87R-SiC [R3m], -0.75% uniaxial strain along [1-100]; HSE06 hybrid DFT; average volume per atom 10.2 A^3/atom [experiment: unstrained SiC (R3m): volume 10.35 Å³/atom (diffraction)]
BaAl2ZrO6 [P4/mmm, no. 123]; LAK; average volume per atom 10.7 A^3/atom
Ca3Mn2CoRu3As6 [F222, no. 22]; MACE-MPA-0 (machine-learned potential); average volume per atom 18.0 A^3/atom
CuAu-type NbIr; PET-OMAD-S (machine-learned potential); average volume per atom 15.6 A^3/atom [experiment: volume 15.68 Å³/atom (diffraction)]
LaLuO3 [R-3c, no. 167]; r2SCAN meta-GGA; average volume per atom 14.8 A^3/atom
BaTi2O5 [Pnma, no. 62], (100) biaxial strain, ε = +1.5%; MACE-MPA-0 (machine-learned potential); average volume per atom 14.4 A^3/atom [experiment: unstrained BaTi2O5 (C2): volume 12.70 Å³/atom (293 K, diffraction)]
CsLaCdTe3 [Cmcm, no. 63]; r2SCAN meta-GGA; average volume per atom 41.0 A^3/atom [experiment: volume 39.28 Å³/atom (293 K, diffraction)]
Pd2AuMg [P42/mmc], +0.5% uniaxial strain along [110]; GGA-PBEsol; average volume per atom 15.6 A^3/atom
NiCu9 [Cm, no. 8]; MEAM (force field); average volume per atom 11.7 A^3/atom
MoCo4Pt [F-43m, no. 216], (001) biaxial strain, ε = +2%; EAM (force field); average volume per atom 12.8 A^3/atom
GdTe2 [P4/nmm, no. 129], [001] axis strained uniaxially by -1%; PET-OMat-S (machine-learned potential); average volume per atom 29.8 A^3/atom
In4NAs3 [P3m1], +2% uniaxial strain along [0001]; HSE06 hybrid DFT; average volume per atom 25.2 A^3/atom
Mg3Zn5S6Te2 [P3m1, no. 156]; HISS+SOC; average volume per atom 22.9 A^3/atom
CO2 [Pnma, no. 62], at 1 GPa; HSE06+D3; average volume per atom 13.8 A^3/atom [experiment: CO2 (Pa-3) at ambient pressure: volume 14.82 Å³/atom (150 K, diffraction)]
Nb3WTe2S2Se4 [Pm, no. 6]; rev-vdW-DF2; average volume per atom 22.2 A^3/atom
hexagonal Gd2O3 [P-3m1, no. 164], (10-10) biaxial strain, ε = +0.5%; MACE-MPA-0 (machine-learned potential); average volume per atom 14.5 A^3/atom [experiment: unstrained Gd2O3 (Ia-3): volume 15.70 Å³/atom (diffraction)]
KAgMnCl6 [P312, no. 149]; r²SCAN+rVV10; average volume per atom 26.8 A^3/atom
CS2 [Cmce], at 0.5 GPa; rVV10; average volume per atom 23.6 A^3/atom
Nb3MoRu2 [P4/mmm, no. 123]; rVV10; average volume per atom 16.6 A^3/atom
WInO4 [Cmmm], -1% uniaxial strain along [010]; r2SCAN meta-GGA; average volume per atom 12.1 A^3/atom
C14H10N2 [P2_1/c, no. 14], at 2 GPa; SCAN+rVV10; average volume per atom 8.0 A^3/atom [experiment: C14H10N2 (P21/c) at ambient pressure: volume 9.51 Å³/atom (296 K, diffraction)]
SnSi4Ge4C [Cm, no. 8], (100) biaxial strain, ε = +0.75%; r²SCANh+SOC; average volume per atom 20.0 A^3/atom
Li7Cu [Cmmm, no. 65]; GGA-PBEsol; average volume per atom 17.6 A^3/atom
Ti6NO [R-3]; GGA-PBEsol; average volume per atom 13.4 A^3/atom